DFT results

2H-GaAs by DFT (PBEsol) => C33 153.7 GPa, C44 34.49 GPa, νH 0.245, Vickers hardness HV from an empirical formula 6.434 GPa, polycrystalline longitudinal sound velocity 4.883 km s⁻¹, polycrystalline shear wave velocity 2.837 km s⁻¹; vs experimental value: GaAs (F-43m): Poisson's ratio 0.24, Knoop hardness 7.5 GPa, longitudinal speed of sound 5.09 km/s (298 K), transverse speed of sound 3.35 km/s (single crystal, 300 K, piezoelectrically active shear mode)
1T-SnSe2 by PBE+D3(BJ) => C33 30.99 GPa, C44 10.77 GPa, νH 0.260
Zr2SSe3 (P3m1) by GFN1-xTB (tight binding) (remark: doubtful: it relaxed to a cell whose proportions differ from the given one's by over 8%) => C33 55.32 GPa, C44 7.69 GPa
C40 CrSi2 (P6222) by r2SCAN meta-GGA => C33 457.8 GPa, C44 170.6 GPa, νH 0.183, polycrystalline longitudinal sound velocity 9.386 km s⁻¹, polycrystalline shear wave velocity 5.847 km s⁻¹, elastic Debye temperature θD 847.9 K; vs experimental value: C33 385.2 GPa (single crystal), C44 149.1 GPa (single crystal), Poisson's ratio 0.18, Debye temperature 793 K (single crystal, from elastic constants, from the single-crystal elastic constants of Nakamura)
21R-SiC (R3m) by DFT (PBE) => C33 531.9 GPa, C44 160.5 GPa, νH 0.162, Vickers hardness HV from an empirical formula 28.04 GPa, polycrystalline longitudinal sound velocity 12.05 km s⁻¹, polycrystalline shear wave velocity 7.653 km s⁻¹; vs experimental value: longitudinal speed of sound 13270 m/s (21R, 300 K); SiC (6H, P63mc): Poisson's ratio 0.17; SiC (phase not stated): Knoop hardness 2480 kgf/mm² (100 g load), transverse speed of sound 7.54 km/s (ceramic, armour-grade tile, density 3.152 g/cm3, ultrasonic)
GeSn5N8 (I-4) by DFT (PBE) => C33 132.0 GPa, C44 76.09 GPa, νH 0.279, Vickers hardness HV from an empirical formula 7.013 GPa
PbGe3 (P-4m2) by r2SCAN+rVV10 => C33 87.21 GPa, C44 38.58 GPa, νH 0.260, polycrystalline longitudinal sound velocity 3.841 km s⁻¹, polycrystalline shear wave velocity 2.187 km s⁻¹, elastic Debye temperature θD 242.0 K
Ge2Si (P3m1) by GFN1-xTB (tight binding) => C33 132.7 GPa, C44 33.33 GPa, νH 0.286, Vickers hardness HV from an empirical formula 5.536 GPa, polycrystalline longitudinal sound velocity 5.479 km s⁻¹, polycrystalline shear wave velocity 2.999 km s⁻¹
BN (P-6m2) by GFN1-xTB (tight binding) => C33 9.92 GPa, C44 0.39 GPa
WMo3Te8 (P-6m2) by rVV10 => C33 49.97 GPa, C44 16.52 GPa
SnAl2HfO6 (P4/mmm) by DFT (PBE) => C33 312.3 GPa, C44 126.3 GPa, νH 0.249, polycrystalline longitudinal sound velocity 6.947 km s⁻¹, polycrystalline shear wave velocity 4.018 km s⁻¹, elastic Debye temperature θD 610.0 K
lonsdaleite (C) by DFT (PBE) => C33 1292 GPa, C44 465.1 GPa
Mg2AsI (R3m) by DFT (PBEsol) => C33 27.61 GPa, C44 5.55 GPa
CSi5 (P3m1) by DFT (PBEsol) => C33 266.4 GPa, C44 55.36 GPa, νH 0.265, Vickers hardness HV from an empirical formula 8.601 GPa, polycrystalline longitudinal sound velocity 8.363 km s⁻¹, polycrystalline shear wave velocity 4.728 km s⁻¹
YAlO3 (R32) by r2SCAN meta-GGA => C33 240.1 GPa, C44 77.93 GPa, νH 0.311, polycrystalline longitudinal sound velocity 7.863 km s⁻¹, polycrystalline shear wave velocity 4.120 km s⁻¹, elastic Debye temperature θD 610.1 K; vs experimental value: YAlO3 (Pnma): longitudinal speed of sound 8.13 km/s (at room temperature, from the elastic moduli and density); YAlO3 (perovskite structure, Pnma): transverse speed of sound 4.57 km/s (polycrystal)
ScSbSe2Te (R3m) by PBE+D3(BJ) => C33 59.98 GPa, C44 28.00 GPa